Simulation summary

NaSbS (P2$_1$/m) by HSE → calculated minimum direct band gap 0.178 eV
bismuth selenoiodide (C2/m) by MS-PBEl → calculated minimum direct band gap 1.605 eV; vs measured: BiSeI (Pnma): smallest direct gap = 1.39 eV (film, room-temperature photoluminescence peak)
InGa$_2$Al$_3$As$_4$Sb$_2$ (Cm), uniaxially strained by -1.5% along [100] by HSE → calculated minimum direct band gap 0.868 eV
AuNSr$_2$ (R$\bar{3}$m) by MS2 → calculated minimum direct band gap 0.526 eV
Zn$_3$InAlS$_6$ (R3m), constrained to the Zn$_3$GaAlS$_6$ lattice by HISS → calculated minimum direct band gap 1.232 eV
hexagonal zinc sulphide, strained +2.25% in shear between [0001] and [1$\bar{1}$00] by PBEsol+U → calculated minimum direct band gap 2.862 eV; vs measured: unstrained ZnS (2H, P63mc): band gap = 3.91 eV (2 K, gap at Gamma)
H$_2$SeCl (P1) by optB86b-vdW → calculated minimum direct band gap 2.701 eV
Ga2BP3 (P3m1), +2.4% uniaxial strain along [0001], other dimensions held by GW (G0W0@HSE06) → calculated minimum direct band gap 2.014 eV
FeSi-type ruthenium monosilicide, uniaxially strained by +0.5% along [110] by TPSSh → calculated minimum direct band gap 0.789 eV; vs measured: unstrained RuSi (P213): band gap = 0.31 eV (activated resistivity)
cinnabar (mercuric sulfide) (P3$_2$21), strained +1.5% in shear between [0001] and [1$\bar{1}$00] by MN15-L → calculated minimum direct band gap 2.275 eV; vs measured: unstrained HgS (α (cinnabar, hexagonal), P3121): band gap = 2.0 eV
LaSeO$_3$F (P$\bar{1}$) by GW (G0W0@r²SCAN) → calculated minimum direct band gap 7.221 eV
lithium carbodiimide (R$\bar{3}$m) by RS-DDH → calculated minimum direct band gap 6.937 eV
Bi4SOSe2Cl4 (Cm), +4.5% uniaxial strain along [001], other dimensions held by HSE06+D3(BJ) → calculated minimum direct band gap 2.388 eV
LuAlCO (R-3m) by HSE → calculated minimum direct band gap 2.309 eV
MgCd$_2$ZnSe$_4$ (Pm), under an applied pressure of 0.5 GPa by GW (G0W0@r²SCAN) → calculated minimum direct band gap 2.342 eV
Cs$_2$AgCl (R3m) by WC → calculated minimum direct band gap 1.976 eV
roquesite (copper indium sulfide), +3% equibiaxial strain in (001), other strain components zero by r²SCAN → calculated minimum direct band gap 0.155 eV; vs measured: unstrained CuInS2 (I-42d): band gap = 1.53 eV (bulk)
MgZnTl$_2$F$_6$ (Fm$\bar{3}$m) by DD-PBE0 → calculated minimum direct band gap 6.292 eV
Cs$_2$Ag$_2$SeTe (P$\bar{6}$m2), constrained to the Rb$_2$Ag$_2$SeTe lattice by AM05 → calculated minimum direct band gap 0.402 eV
Sr$_4$AlGa$_3$O$_{10}$ (Fmm2), constrained to the Ca$_4$AlGa$_3$O$_{10}$ lattice by HSE → calculated minimum direct band gap 4.437 eV
ordered Sn$_{0.2}$Si$_{0.4}$Ge$_{0.4}$ (Cm), under an applied pressure of 1.5 GPa by HSE (remark: doubtful: the k-points may have missed a band edge, or a crossing of bands) → calculated minimum direct band gap 1.057 eV
2H-MoTe2 (P63/mmc), +1% uniaxial strain along [11-20], other dimensions held by rev-vdW-DF2 → calculated minimum direct band gap 0.963 eV; vs measured: MoTe2 (P63/mmc): smallest direct gap = 1.06 eV (roughly, as the A exciton's energy, at an unstated temperature, by spectroscopic ellipsometry, on exfoliated multilayer flakes)
Be$_3$HgZn$_2$Te$_6$ (P3m1) by GGA-PBEsol → calculated minimum direct band gap 0.867 eV
Sr$_3$PbSe$_4$ (P4/mmm), -1% isotropic strain within the (001) plane by HSE → calculated minimum direct band gap 1.706 eV